LaAuInGa2 (Imm2), (100) surface, 4.3 Å film; DFT-r2SCAN; surface energy: 0.93 J/m²
hexagonal Mn5Si3 (P63/mcm); DFT-r2SCAN; density of states within about 0.4 eV of the Fermi level: 0.926 states/eV per atom
monoclinic InGa5AlSb7 (Cm), neutral native aluminum interstitial, 42-atom cell; DFT-PBEsol (remark: doubtful: it relaxed to a cell whose proportions differ from the given one's by over 8%); calculated gap between filled and empty levels: 0.000 eV
rhombohedral Ga2NAs (11-20) (R3m), 7.2 Å film; DFT-r2SCAN; ionization energy: 5.15 eV
zinc aluminate spinel (Fd-3m); CAM-B3LYP; calculated widest gap near the Fermi level: 9.340 eV; calculated gap between filled and empty levels: 9.340 eV
Na2H4AlO4Cl (P4/nmm), neutral Cl interstitial, 48-atom cell, from the pure elements; DFT-r2SCAN; formation energy: 2.00 eV
rhombohedral Cs2K2ZnBiSb (R3m); DFT (LDA); calculated band gap: 0.83 eV
monoclinic Mg2Y2Pd8SnPb3 (Cm); SevenNet-0 (machine-learned potential); formation energy: -0.61 eV per atom
monoclinic SrYO4 (C2/m); SevenNet-l3i5 (machine-learned potential); shear modulus (Hill average): 27.54 GPa; Young's modulus (Hill average): 72.74 GPa; highest zone-centre vibration of the computed cell: 1051 cm⁻¹; Poisson's ratio (Hill average): 0.321; longitudinal speed of sound in a polycrystal: 4.900 km/s; transverse speed of sound in a polycrystal: 2.518 km/s
Ca4Ag3Bi (R-3m); HISS; bulk modulus: 33 GPa
orthorhombic SnSiGe2 (110) (Imm2), 11.8 Å film, hydrogen-capped; HSE12; electron affinity: 3.18 eV
Y3BiTe2 (C2/m); DFT-HSE06 (remark: doubtful: it includes the strain energy of another functional's geometry); formation energy: -1.42 eV per atom
orthorhombic ScNbCo2Sb2 (Pmn21); PET-OMat-S (machine-learned potential); volume: 18.2 Å³ per atom
tetragonal Y2ScGa9 (P4/mmm); DFT-r2SCAN; density of states within about 0.4 eV of the Fermi level: 0.351 states/eV per atom
rhombohedral HgZnO2 (R-3m); r²SCAN+D4; volume: 13.3 Å³ per atom
wolframite-type magnesium tungstate (P2/c); LAK (remark: doubtful: it includes the strain energy of another functional's geometry); formation energy: -2.73 eV per atom; vs observed: formation enthalpy -1533.9 kJ/mol (monoclinic, 298 K)
tetragonal VCr4Al (101) (P4/mmm), 8.2 Å film; DFT-PBEsol; surface energy: 3.11 J/m²
half-Heusler TaCoSn; PET-OMat-S (machine-learned potential) (remark: without LO-TO splitting); highest zone-center phonon: 246 cm⁻¹
Cd4AtCl7 (P1); optPBE-vdW; electron effective mass: 0.42 electron masses
orthorhombic Pd3Se2 (Cmcm); MACE-MPA-0 (machine-learned potential); volume: 17.5 Å³ per atom
hexagonal Nb4AlGeC2 (P-6m2); vdW-DF3-opt2; density of states within about 0.2 eV of the Fermi level: 0.393 states/eV per atom
HgZn4S3Te2 (R3m), (11-20) surface, 6.1 Å film; DFT-PBEsol; ionization energy: 5.63 eV
monoclinic InGaSe3 (C2/m); TPSSh; calculated widest gap near the Fermi level: 1.342 eV; calculated gap between filled and empty levels: 1.342 eV
SnHfNb2S8 (P2/m), neutral S vacancy (next to 1 Nb and 2 Sn), 24-atom cell; MS-B86bl; density of states within about 0.4 eV of the Fermi level: 0.372 states/eV per atom
alpha-BaCu2S2 (001), 10.2 Å film; r²SCAN+D4; calculated band gap: 0.83 eV; vs observed: bulk BaCu2S2 (α, Pnma): band gap 2.3 eV
L12 uranium trialuminide, neutral aluminum monovacancy, 32-atom cell; DFT (LDA); density of states within about 0.4 eV of the Fermi level: 1.595 states/eV per atom; net spin moment of the cell: 0.000 μB; largest spin moment on one atom: 1.824 μB
MgZn4O5 (Immm); DFT-r2SCAN; calculated band gap: 2.00 eV; vs observed: Mg0.2Zn0.8O (wurtzite, P63mc): band gap 3.58 eV (film, 300 K, UV-Vis transmittance and reflectance)
cubic Sr2HfAlO6 (Fm-3m), zirconium substituting for strontium, 1 in 8; DFT-HSE06; density of states within about 0.4 eV of the Fermi level: 0.331 states/eV per atom
La3IrNi2Zn3 (P-62m); DFT-PBEsol; formation energy: -0.40 eV per atom
orthorhombic V5Cr (Cmmm), neutral vanadium monovacancy (site 1 of 3), 24-atom cell; DFT-PBEsol; density of states within about 0.4 eV of the Fermi level: 1.409 states/eV per atom
hexagonal MnFe (P-6m2); N12 (remark: doubtful: it includes the strain energy of another functional's geometry); formation energy: -0.04 eV per atom
chalcopyrite silver aluminum sulfide, lutetium substituting for silver, 1 in 8; DFT-HSE06 (remark: doubtful); net spin moment of the cell: 1.5 μB; largest spin moment on one atom: 0.337 μB